Computed values

[r²SCAN] Hf3Nb2B6 [Cmmm]: net spin moment = 0.00 Bohr magnetons per atom
[r2SCAN+rVV10] PbTe2 [#140]: G-modulus = 18 GPa, Young's modulus of elasticity = 47 GPa
[r2SCAN+U] RbFeTi3O8 [Cm]: density = 4.41 g/cm3, decomposition energy ΔE_d (compound minus competing phases) = 14 meV per atom
[HSE] MoF3 [#167]: volume = 15.7 Å³ per atom; vs experimental value: volume = 14.10 Å³/atom (diffraction)
[diffusion Monte Carlo on cohesion (with LDA's fixed nodes)] Ba2Sc2O5 [#55]: DMC cohesive energy = 6.25 eV/atom
[r²SCAN] MgTa3Ru4 [Pmmm]: ΔE_f = -0.45 eV/atom
[the RPA on formation and cohesion (on r2SCAN's orbitals)] AuCu3-type YTl3 [#221]: cohesive energy E_coh from ACFDT-RPA = 3.00 eV/atom, ΔE_f^RPA = -0.27 eV/atom
[G0W0@HSE06] β-B2O3: min. E_g^dir (G0W0, HSE06 start) = 12.75 eV, smallest vertical gap relative to the band gap E_g, both from HSE06-based G₀W₀ = 0.26 eV
[r²SCAN] L12 Pt3In [#221]: ΔE_f = -0.43 eV/atom
[r2SCAN+U] V3O6(AsO4) [#115]: volume = 12.8 Å³ per atom
[G0W0@r2SCAN] AgZnInTe3 [#8]: calculated direct–fundamental quasiparticle gap difference (G₀W₀, electron–hole interaction neglected) = 0.00 eV
[r²SCAN] Y2Ir2O7 [#227], spin-paired calculation: bulk elastic modulus = 218 GPa